Calculated properties

SeO2 (P42/mbc), -1.2% uniaxial strain along [100] by PET-OMat-S+D3(BJ) (machine-learned potential) -> mean atomic volume 15.0 Å³/atom [expt.: unstrained SeO2 (P42/mbc): volume 14.75 Å³/atom (286 K, diffraction)]
Cu1 Hf1 Pb1 (Pnma) by DFT-r2SCAN -> mean atomic volume 19.4 Å³/atom